When rhombohedral MoZrC2 in R-3m, rhombohedral is calculated with DFT-LDA, the electronic DOS in a window of about ±0.2 eV centered on the Fermi energy is 0.316 states/eV per atom and the ⟨vF⟩ is 5.058 10⁵ m/s. We ran optB86b-vdW on Mg3Na2P2S in P4/mmm (on the lattice of Mg3Ag2P2S) and found that its electronic DOS in a window of about ±0.2 eV centered on the Fermi energy is 0.219 states/eV per atom. We ran DFT (PBE) on molybdenum and found that its electronic DOS in a window of about ±0.2 eV centered on the Fermi energy is 0.629 states/eV per atom, its ⟨vF⟩ is 7.770 10⁵ m/s, its polycrystalline shear modulus in the Voigt-Reuss-Hill approximation is 118.7 GPa, its Young's modulus E in the Hill approximation is 309.1 GPa, its C11 is 461.6 GPa and its C12 is 159.1 GPa. In experiments on it, the shear modulus is 122 GPa (298 K), the Young's modulus is 330 GPa (bcc), the C11 is 463.7 GPa (single crystal, 273 K) and the C12 is 176 GPa (single crystal, 293 K, ultrasonic). When cubic iron platinum in Pm-3m, cubic is calculated with DFT (PBEsol) (remark: not the ground state), the electronic DOS in a window of about ±0.2 eV centered on the Fermi energy is 1.394 states/eV per atom, the ⟨vF⟩ is 3.166 10⁵ m/s, the spin polarization around the Fermi energy is -81.81 %, the C11 is 119.8 GPa, the C12 is 265.1 GPa and the C44 is 98.71 GPa. When wolfram is calculated with SCAN (remark: doubtful), the electronic DOS in a window of about ±0.2 eV centered on the Fermi energy is 0.405 states/eV per atom. When hexagonal Ga2NP in P-6m2, hexagonal (at the lattice parameters of Al2NP) is calculated with vdW-DF-cx (remark: doubtful), the electronic DOS in a window of about ±0.2 eV centered on the Fermi energy is 0.087 states/eV per atom. We ran optB88-vdW on L10 NiFe in P4/mmm and found that its electronic DOS in a window of about ±0.2 eV centered on the Fermi energy is 0.657 states/eV per atom, its ⟨vF⟩ is 4.460 10⁵ m/s, its spin polarization around the Fermi energy is -43.70 % and its largest single-site spin moment (m_max) is 2.593 Bohr magnetons. In the lab, NiFe (alloy, Fm-3m) shows an ordered moment of 2.6 μB (for Fe, neutron diffuse scattering). When rhombohedral Sn2Cu3Ni3 in R-3m, rhombohedral (under an applied pressure of 5 GPa) is calculated with r2SCAN meta-GGA, the electronic DOS in a window of about ±0.2 eV centered on the Fermi energy is 0.396 states/eV per atom. When trigonal CdGe2SiTe5 in P3m1, trigonal (-2.4% isotropic strain within the (0001) plane) is calculated with DFT (PBE), the electronic DOS in a window of about ±0.2 eV centered on the Fermi energy is 0.536 states/eV per atom. When B11 CuTi (ε_[001] = -2%, uniaxial) is calculated with DFT (PBEsol), the electronic DOS in a window of about ±0.2 eV centered on the Fermi energy is 0.603 states/eV per atom and the ⟨vF⟩ is 3.624 10⁵ m/s. We ran AM05 on tetragonal Zn6MnV in P4/mmm, tetragonal (-2.4% biaxial strain in (001), no Poisson relaxation) and found that its electronic DOS in a window of about ±0.2 eV centered on the Fermi energy is 0.415 states/eV per atom, its spin polarization around the Fermi energy is 4.24 % and its largest single-site spin moment (m_max) is 2.226 Bohr magnetons. We ran rSCAN on orthorhombic cobalt monoboride in Pnma, orthorhombic (ε_[010] = +2.4%, uniaxial) (remark: doubtful) and found that its electronic DOS in a window of about ±0.2 eV centered on the Fermi energy is 0.168 states/eV per atom. We ran r2SCAN meta-GGA on tetragonal Co2Fe3V3 in P-4m2, tetragonal (remark: doubtful) and found that its electronic DOS in a window of about ±0.2 eV centered on the Fermi energy is 0.381 states/eV per atom, its spin polarization around the Fermi energy is 39.29 % and its largest single-site spin moment (m_max) is 2.769 Bohr magnetons. We ran DFT (PBEsol) on rhombohedral RbCrO2 in R-3m, rhombohedral (under an applied pressure of 10 GPa) and found that its electronic DOS in a window of about ±0.2 eV centered on the Fermi energy is 0.331 states/eV per atom, its ⟨vF⟩ is 2.193 10⁵ m/s, its spin polarization around the Fermi energy is 61.30 % and its largest single-site spin moment (m_max) is 2.312 Bohr magnetons. We ran DFT (PBEsol) on tetragonal NbZrCN in P4/mmm, tetragonal (+2.4% isotropic strain within the (001) plane) and found that its electronic DOS in a window of about ±0.2 eV centered on the Fermi energy is 0.369 states/eV per atom, its ⟨vF⟩ is 7.763 10⁵ m/s, its total energy per atom referenced to zero strain is 28.26 meV atom⁻¹ and its avg. in-plane stress (+ = tension) is 15.69 GPa. We ran rev-vdW-DF2 on hexagonal zirconium(III) chloride in P6_3/mcm, hexagonal (+0.8% isotropic strain within the (0001) plane) (remark: doubtful: the k-points may have missed a band edge, or a crossing of bands) and found that its electronic DOS in a window of about ±0.2 eV centered on the Fermi energy is 0.260 states/eV per atom. When tetragonal ZnAgLa2Sb4 in P-4m2, tetragonal is calculated with LAK, the electronic DOS in a window of about ±0.2 eV centered on the Fermi energy is 0.175 states/eV per atom. When CrNbS4 in P-6m2 (-1% biaxial strain in the (0001) plane) is calculated with rev-vdW-DF2 (remark: doubtful), the electronic DOS in a window of about ±0.2 eV centered on the Fermi energy is 0.443 states/eV per atom, the total energy per atom referenced to zero strain is 2.724 meV atom⁻¹ and the avg. in-plane stress (+ = tension) is -2.488 GPa. We ran DFT (PBEsol) on orthorhombic Cd2BaS3 in Cmmm, orthorhombic (under an applied pressure of 1 GPa) and found that its electronic DOS in a window of about ±0.2 eV centered on the Fermi energy is 0.116 states/eV per atom. When orthorhombic AlGaNAs in Pmm2, orthorhombic is calculated with AM05 (remark: doubtful), the electronic DOS in a window of about ±0.2 eV centered on the Fermi energy is 0.129 states/eV per atom. We ran DFT (PBEsol) on a 2D slab of GeSSe and found that its electronic DOS in a window of about ±0.2 eV centered on the Fermi energy is 0.162 states/eV per atom. When tetragonal caesium superoxide (+1% isotropic strain within the (001) plane) is calculated with AM05, the electronic DOS in a window of about ±0.2 eV centered on the Fermi energy is 2.314 states/eV per atom, the ⟨vF⟩ is 0.916 10⁵ m/s, the total energy per atom referenced to zero strain is 0.199 meV atom⁻¹ and the avg. in-plane stress (+ = tension) is 0.411 GPa. When cubic Ti3ZrN4 in Pm-3m, cubic (uniaxially strained by +2% along [001], zero transverse strain) is calculated with RPBE, the electronic DOS in a window of about ±0.2 eV centered on the Fermi energy is 0.462 states/eV per atom, the total energy per atom referenced to zero strain is 5.473 meV atom⁻¹ and the uniaxial stress σ (positive in tension) is 8.040 GPa. We ran DFT (PBE) on hexagonal molybdenum mononitride in P6_3/mmc, hexagonal (-3% isotropic strain within the (0001) plane) and found that its electronic DOS in a window of about ±0.2 eV centered on the Fermi energy is 0.390 states/eV per atom, its total energy per atom referenced to zero strain is 42.51 meV atom⁻¹ and its avg. in-plane stress (+ = tension) is -23.51 GPa. We ran DFT-LDA on monoclinic Sn2Ag3Ni3 in Pm, monoclinic (+3% biaxial strain in (001), no Poisson relaxation) and found that its electronic DOS in a window of about ±0.2 eV centered on the Fermi energy is 0.547 states/eV per atom, its total energy per atom referenced to zero strain is 26.88 meV atom⁻¹ and its avg. in-plane stress (+ = tension) is 8.688 GPa. We ran DFT (PBE) on WRuO4 in Cmmm and found that its electronic DOS in a window of about ±0.2 eV centered on the Fermi energy is 0.489 states/eV per atom. We ran DFT (PBE) on tetragonal SnMn6Ge in P4/mmm, tetragonal (remark: not the ground state) and found that its electronic DOS in a window of about ±0.2 eV centered on the Fermi energy is 1.071 states/eV per atom, its spin polarization around the Fermi energy is -4.12 % and its largest single-site spin moment (m_max) is 2.170 Bohr magnetons. When tetragonal Pt2FeMn in I-4m2, tetragonal is calculated with DFT (PBE) (remark: not the ground state), the electronic DOS in a window of about ±0.2 eV centered on the Fermi energy is 0.788 states/eV per atom, the ⟨vF⟩ is 3.065 10⁵ m/s, the spin polarization around the Fermi energy is -24.28 % and the largest single-site spin moment (m_max) is 3.567 Bohr magnetons. We ran DFT (PBE) on trigonal Al2Cr3TiC2 in P3m1, trigonal and found that its electronic DOS in a window of about ±0.2 eV centered on the Fermi energy is 0.589 states/eV per atom. We ran WC on monoclinic Ru2Ta4N3 in C2/m, monoclinic and found that its electronic DOS in a window of about ±0.2 eV centered on the Fermi energy is 0.604 states/eV per atom. When orthorhombic AuIn2Ag in Cmmm, orthorhombic is calculated with DFT (PBE), the electronic DOS in a window of about ±0.2 eV centered on the Fermi energy is 0.347 states/eV per atom and the ⟨vF⟩ is 9.792 10⁵ m/s. We ran DFT (PBE) on hexagonal InCu2 in P6_3/mmc, hexagonal (at the lattice parameters of Au2In) and found that its electronic DOS in a window of about ±0.2 eV centered on the Fermi energy is 0.323 states/eV per atom.